First-principles data

When Ta7Mn6B2C6 in P6/m, no. 175 is calculated with PBE, the net magnetic moment is 0.00 μB/atom. When Ti2SiO6 in C2 (-3% uniaxial strain along [001]) is calculated with MACE-MPA-0 (machine-learned potential), the volume is 16.9 Å³/atom. When the tantalum phosphide TaP2 in C2/m, no. 12 is calculated with PBE, the volume is 16.0 Å³/atom. When AsNiO3 in R-3c is calculated with PBEsol (remark: not the ground state), the density of states within about 0.2 eV of the Fermi level is 0.369 states/eV per atom, the spin polarisation near the Fermi level is -39.81 % and the largest spin moment on one atom is 1.207 μB. When ordered Ta0.5Nb0.5N in P3m1, no. 156 is calculated with PBE, the density of states within about 0.2 eV of the Fermi level is 0.247 states/eV per atom. We ran r2SCAN on a free-standing 2D crystal of indium phosphide InP (remark: doubtful) and found that its density of states at the Fermi level is 0.084 states/eV per atom. When Pb6C5Ge in Pmm2, no. 25 is calculated with PET-OMAD-S (machine-learned potential), the lowest optical phonon at the zone centre (negative if imaginary) is 40.69 cm⁻¹. We ran CHGNet 0.3.0 (machine-learned potential) on intermetallic TiW2 in Fmmm, no. 69 and found that its volume is 16.2 Å³/atom. We ran PBEsol+SOC on ZrTaC2 in Pmmm and found that its density of states within about 0.2 eV of the Fermi level is 0.425 states/eV per atom. When Ta4AlC3 in P63/mmc (-2.4% biaxial strain in the (0001) plane) is calculated with r2SCAN, the strain normal to the (0001) plane is 1.890 %. As measured, FeF2 (P42/mnm) has a volume of 12.17 Å³/atom (diffraction). When rutile FeF2 in P42/mnm, no. 136 is calculated with LDA+U, the volume is 11.6 Å³/atom. We ran PET-MAD-S 1.6 (machine-learned potential) on the strontium zirconium antimonide SrZrSb2 in R-3m, no. 166 and found that its shear modulus (Hill average) is 30.67 GPa, its Young's modulus (Hill average) is 77.07 GPa, its elastic constant C11 is 93.79 GPa, its elastic constant C12 is 23.12 GPa, its elastic constant C13 is 40.25 GPa and its elastic constant C33 is 79.81 GPa. We ran PBE+U on the cadmium chromium manganese oxide CdCr3Mn4O12 in R-3, no. 148 and found that its net magnetic moment is 1.20 μB/atom. We ran PET-OMAD-S (machine-learned potential) on ordered Sn0.2Ge0.4Si0.4 in R3m, no. 160 (biaxially strained by -3.6% in the (0001) plane) and found that its energy relative to the unstrained cell is 19.55 meV/atom and its mean in-plane stress, positive in tension is -3.058 GPa. When the lithium lanthanum tin phosphide LiLaSnP2 in Pmmm, no. 47 (constrained to the LiLaPbP2 lattice) is calculated with PBE, the density of states within about 0.2 eV of the Fermi level is 0.319 states/eV per atom. Experiment gives SiC (β (cubic), F-43m) a bulk modulus of 224 GPa. When rock-salt SiC in Fm-3m, no. 225 is calculated with PET-MAD-S 1.6 (machine-learned potential), the bulk modulus is 252 GPa. When Ca2LaCP in P4mm, no. 99 is calculated with LAK, the formation energy is -0.59 eV/atom. When intermetallic GaAl2 in I4/mmm, no. 139 is calculated with LDA (remark: doubtful), the density of states within about 0.2 eV of the Fermi level is 0.361 states/eV per atom. We ran SevenNet-l3i5 (machine-learned potential) on Na2Pb6BiSbO12 in R-3, no. 148 (remark: without LO-TO splitting) and found that its highest zone-center phonon frequency is 566 cm-1. When the cobalt nickel silicide Co3Ni2Si10 in I4/mmm, no. 139 (biaxially strained by -0.8% in the (110) plane) is calculated with MACE-MPA-0 (machine-learned potential), the energy relative to the unstrained cell is 0.987 meV/atom and the mean in-plane stress, positive in tension is -1.520 GPa. We ran SevenNet-0 (machine-learned potential) on the lithium zinc fluoride LiZnF3 in Pnma, no. 62 and found that its formation energy is -2.52 eV/atom. When the cerium zirconium oxide Ce3ZrO8 in C2/m, no. 12 (+1.5% equibiaxial strain in (100), other strain components zero) is calculated with PBEsol, the mean distance to the nearest neighbour is 2.264 Å, the shortest distance from O to its first shell of neighbours is 2.219 Å and the longest distance from O to its first shell of neighbours is 2.776 Å. We ran PBEsol on Pd4GeTi in P-6m2, no. 187 (at a pressure of 6 GPa) and found that its change in volume is -2.955 %. We ran PET-OMAD-S (machine-learned potential) on cubic CaZrO3 in Pm-3m, no. 221 (remark: without LO-TO splitting) and found that its highest zone-center phonon frequency is 598 cm-1.